Calculated properties

Calculations on Cu substituting for Zn (site 2 of 6) in MgZn3O4 (Pm) (1 in 12) with GGA-PBEsol yield a calculated largest energy gap near the Fermi level of 0.365 eV and a calculated energy gap between occupied and unoccupied states of 0.000 eV. When Mg0.25Zn0.75O (alloy, wurtzite, P63mc) is measured, the band gap is 3.8 eV (film, 300 K, optical absorption).